Simulation summary

barium silver germanide (BaAg$_{2}$Ge$_{2}$) (space group I4/mmm) by r2SCAN-L → density of states within about 0.2 eV of the Fermi level 0.380 states/eV per atom
PtZrSe3Te (space group P3m1) by rev-vdW-DF2 → density of states within about 0.2 eV of the Fermi level 0.188 states/eV per atom, shear modulus (Hill average) 24.98 GPa, Young's modulus (Hill average) 61.18 GPa, elastic constant C11 118.2 GPa, elastic constant C12 31.33 GPa, elastic constant C13 18.75 GPa
Pd$_{2}$In$_{3}$ intermetallic (space group P-3m1), +1.2% uniaxial strain along [0001] by optB88-vdW → density of states within about 0.2 eV of the Fermi level 0.326 states/eV per atom, uniaxial stress, positive in tension 1.234 GPa
Sc$_{3}$ZnAl$_{2}$ intermetallic (space group P4/mmm) by r2SCAN+rVV10+SOC → density of states within about 0.2 eV of the Fermi level 0.498 states/eV per atom
barium cadmium bismuth antimonide (Ba$_{2}$Cd$_{6}$BiSb) (space group Amm2) by r2SCAN+SOC → density of states within about 0.2 eV of the Fermi level 0.202 states/eV per atom
Hf2ZrS4Te2 (space group P3m1) by vdW-DF3-opt2 → density of states within about 0.2 eV of the Fermi level 0.269 states/eV per atom
BaMgAl$_{3}$ intermetallic (space group I-4m2), on the lattice of BaMgGa3 by PBEsol → density of states within about 0.2 eV of the Fermi level 0.364 states/eV per atom, Drude plasma energy (mean over directions) 4.024 eV, Drude plasma energy (in the basal plane) 4.324 eV, Drude plasma energy (along c) 3.345 eV, resistivity times mean free path, ρλ (mean over directions) 20.06 10⁻¹⁶ Ω m², resistivity times mean free path, ρλ (in the basal plane) 18.32 10⁻¹⁶ Ω m²
Nb$_{4}$Ru$_{2}$Mo$_{3}$ intermetallic (space group P-3m1) by mBEEF → density of states within about 0.2 eV of the Fermi level 0.601 states/eV per atom
In (space group Cmcm) by GAM (remark: doubtful: it relaxed to a cell whose proportions differ from the given one's by over 8%) → density of states within about 0.2 eV of the Fermi level 0.492 states/eV per atom, mean Fermi velocity 13.91 10⁵ m/s, energy relative to the I4/mmm structure 1.75 meV/atom
Nb (space group R-3m) by r2SCAN → density of states within about 0.2 eV of the Fermi level 1.435 states/eV per atom, mean Fermi velocity 5.842 10⁵ m/s, Drude plasma energy (mean over directions) 9.247 eV, Drude plasma energy (in the basal plane) 9.105 eV, Drude plasma energy (along c) 9.524 eV, resistivity times mean free path, ρλ (mean over directions) 3.946 10⁻¹⁶ Ω m² [observed: Nb (Im-3m): plasma energy = 7.91 eV (from infrared Drude fit, optical), plasma energy = 7.21 eV (from infrared Drude fit, optical), product of resistivity and mean free path = 3.7 10⁻¹⁶ Ω m² (the empirical constant of Goodman and Kuhn)]
BiIn$_{2}$SbTe$_{6}$ (space group Cm), +2.25% shear strain between [100] and [010] by r2SCAN+D3(BJ)+SOC (remark: doubtful: the k-mesh, or the interpolation on it, may be too coarse) → density of states within about 0.2 eV of the Fermi level 0.092 states/eV per atom
V2CuSi (space group P4/mmm), on the lattice of V2CuAl by HSE06 → density of states within about 0.2 eV of the Fermi level 0.301 states/eV per atom